First-principles data

At the derived from AMSET without the carriers' screening of phonons (r²SCAN's bands fitted to HSE06's, with spin-orbit coupling), and from the phonons' Boltzmann equation (r²SCAN+U) level, ilmenite-type CuVO3 (R-3) shows a peak n-type ZT at 600 K with the lattice thermal conductivity scaled from 300 K of 0.317. According to r²SCAN, Ta2Mg2O7 (11-1) (C2/m, monoclinic) has a γ_surf of 1.02 J/m^2. According to Meep, on r²SCAN+U with the gap of HSE06, FeLiGe2O6 (C2/c, monoclinic) has a polarization extinction ratio (PER) of the wire grid at 193 nm of 16.7 dB and a wire-grid polarizer transmittance at 193 nm of 41 %. According to DD-r²SCANH with spin-orbit coupling, PtSi3P2 (P1, triclinic) has a computed band gap of 0.92 eV. At the r²SCAN level, the (001) surface of Sc3Zr2N4 (C2/m) shows a γ_surf of 2.09 J/m^2. At the Eliashberg theory (on r²SCAN's linear response, with PBEsol's spin-orbit correction) level, PbPt (P63/mmc, hexagonal) shows a Sommerfeld constant from r2SCAN with any spin-orbit coupling correction included of 4.06 mJ/(mol K²), a r2SCAN superconducting critical temperature from the anisotropic Eliashberg equations with any spin–orbit coupling (SOC) correction applied of 3.0 K, an electron-phonon interaction constant λ of 0.75, a superconducting transition temperature from isotropic Eliashberg theory of 2.6 K, a relative spread of the superconducting gap over the Fermi surface (r2SCAN, with any SOC correction) of 64 % and a clean-limit λL (r2SCAN, SOC-corrected where applicable) of 41 nm. At the HSE level, beta-Ca3N2 shows a computed minimum vertical gap between the valence and conduction bands of 1.84 eV, a density of 2.72 g cm⁻³ and an energy relative to competing phases of 18 meV/atom. In experiments on Ca3N2 (Ia-3), the density is 2.63 g/cm³ (288 to 298 K). In experiments on Ca3N2 (α, anti-bixbyite, Ia-3), the band gap is 1.55 eV. At the r²SCAN level, GaZn2NaTe4 (I-42m, tetragonal) shows a bulk modulus B of 39 GPa. According to HSE, Rb2TeS4 (P21/c, monoclinic) has an E_form of -0.62 eV atom⁻¹. At the r²SCAN level, GaNiNb4 (P4/mcc, tetragonal) shows a bulk modulus B of 186 GPa. According to PBE0, ScAlCO (R-3m) has a volume of 11.5 Å³ per atom. When it is measured, the volume is 11.55 Å³/atom (293 K, diffraction). At the r²SCAN+U level, CuGd3O6 (P-1, triclinic) (temperature: 300) (remark: without scattering by spins) shows a largest eigenvalue of κ_lat (r2SCAN+U, phonon BTE, T = 300 K) of 4.02 W/m·K, a directionally averaged isotopically pure lattice thermal conductivity κ_lat at 300 K from the Boltzmann transport equation with r²SCAN+U of 3.65 W/m·K, a κL along a at 300 K (BTE, r2SCAN+U) of 3.95 W/m·K, a κ_lat,b (300 K, BTE, r²SCAN+U) of 3.92 W/m·K and a phonon thermal conductivity in the c direction at 300 K from the BTE with r2SCAN+U force constants of 3.12 W/m·K. According to r²SCAN, Zn4Co (I4/m, tetragonal) has a bulk modulus B of 121 GPa. At the r²SCAN level, Fe2La2Si2N (C2/m, monoclinic) shows an E_form of -0.75 eV atom⁻¹. At the Boltzmann equation in r²SCAN+rVV10 level, CaCs2Se2 (Ibam, orthorhombic) shows a relative coherence contribution to the lattice thermal conductivity at 300 K (BTE, r2SCAN) of 17.50 %, a r2SCAN Boltzmann-transport lattice thermal conductivity anisotropy (highest/lowest direction) at 300 K of 2.31, a lattice contribution to the thermal conductivity along the least conducting axis at 300 K, calculated by solving the BTE with the r²SCAN functional of 0.36 W/m·K, an average phonon linewidth-to-frequency ratio at 300 K from the Boltzmann transport equation with r2SCAN of 5.66 % and a r²SCAN+rVV10 κl,avg at T = 300 K of 0.575 W/m·K. According to r²SCAN, NiSbSe (P213, cubic) has a mean interband contribution to Im ε between 800 and 2500 nm of 30.0, a ⟨σ_abs⟩/V over the 700–1350 nm band for a small sphere in H₂O of 5.2 μm² per μm³ and a ⟨σ_abs⟩/V over the 400–700 nm band for a small sphere in H₂O of 10.4 μm² per μm³. According to G0W0 with spin-orbit coupling, TiY2O5 (Pnma, orthorhombic) has a computed band gap of 4.23 eV. At the r²SCAN level, Ti4GeN2 (130) (Cmcm, orthorhombic) shows a γ_surf of 1.57 J/m^2. According to r²SCAN, TaAuMg2O6 (P21/m, monoclinic) has a magnetic moment of 0.00 μB/atom. According to r²SCAN, rocksalt YP (Fm-3m, cubic) has a computed band gap of 0.00 eV. In experiments on it, the band gap is 1.0 eV. According to r²SCAN, Y2GeO5 (C2/c, monoclinic) has a high-frequency dielectric constant ε∞ (r2SCAN) of 3.46. At the HSE06 with spin-orbit coupling level, InSe3 (P1) shows a HSE06 band gap including spin–orbit coupling of 1.21 eV. According to HSE, Mg2Si2As3P (C2, monoclinic) has a magnetic moment of 0.00 μB/atom. According to r²SCAN+rVV10, Sc5SiTe4 (I4/m) has an E_form of -1.25 eV atom⁻¹.